Q: What does TASK give for F6 La1 Na1 Sr1 (space group P3)?
A: The calculated widest gap near the Fermi level is 8.377 eV and the calculated gap between filled and empty levels is 8.377 eV.

Q: What does AM05 give for the point defect Cu(i)^0 in Ag1 Cl6 Cs1 Sn1 (space group P312) (27-atom supercell)?
A: The calculated widest gap near the Fermi level is 1.609 eV and the calculated gap between filled and empty levels is 0.200 eV.

Task: estimate the PBEsol+D3 result for the point defect O(N) (next to 1 Al and 3 Ga) in Al2 Ga3 In1 N6 (space group P31m) (1/18 substitution).
Answer: calculated widest gap near the Fermi level 1.921 eV and calculated gap between filled and empty levels 0.000 eV

Task: estimate the HSE result for the point defect Br(F) in elpasolite-type K2LiFeF6 (space group Fm-3m) (1/24 substitution).
Answer: calculated widest gap near the Fermi level 4.227 eV, calculated gap between filled and empty levels 4.227 eV, net spin moment of the cell 20 μB and largest spin moment on one atom 4.260 μB

Task: estimate the HSE result for In5Ga3P4As4 (space group Cm).
Answer: calculated widest gap near the Fermi level 1.080 eV and calculated gap between filled and empty levels 1.080 eV

Q: What does GGA-PBEsol give for the point defect Ga(Bi) in monoclinic Ba2BiTaO6 (1/4 substitution)?
A: The calculated widest gap near the Fermi level is 2.703 eV and the calculated gap between filled and empty levels is 2.703 eV.
Experimentally, Ba2BiTaO6 (R-3) has a band gap of 3.2 eV (film, 40 nm, optical absorption).

Task: estimate the HISS result for the point defect Se(Cl) (site 2 of 2) in Cl4 Hg1 Ti2 (space group P-1) (1/16 substitution) (remark: doubtful: the cells may be in different spin or electronic states, so their differences needn't come from the stated change).
Answer: calculated widest gap near the Fermi level 1.104 eV and calculated gap between filled and empty levels 1.104 eV

Q: What does HISS give for Hg substituting for Li in Na2Li2RuO4 (space group C2/m) (1 in 6) (remark: not the ground state; doubtful)?
A: The calculated widest gap near the Fermi level is 1.485 eV.

Task: estimate the r²SCAN+SOC result for the point defect V(Zn)^0 in Cd1 Hg1 Se4 Zn2 (space group Pmm2) (32-atom supercell).
Answer: calculated widest gap near the Fermi level 0.862 eV and calculated gap between filled and empty levels 0.000 eV

Q: What does HSE give for NaScPb2O6 (space group R3)?
A: The calculated widest gap near the Fermi level is 2.014 eV and the calculated gap between filled and empty levels is 2.014 eV.

Q: What does GGA-PBEsol give for In3Al2P5 (space group Cm)?
A: The calculated widest gap near the Fermi level is 1.141 eV and the calculated gap between filled and empty levels is 1.141 eV.
Experiment gives In3Al2P5 (alloy, P63mc) a band gap of 2.23 eV (nanostructure, 300 K, photoluminescence).

Q: What does HSE give for the point defect V(Si)^0 in Hg1 Si1 Te4 Tl2 (space group I-42m) (32-atom supercell)?
A: The calculated widest gap near the Fermi level is 1.022 eV and the calculated gap between filled and empty levels is 1.022 eV.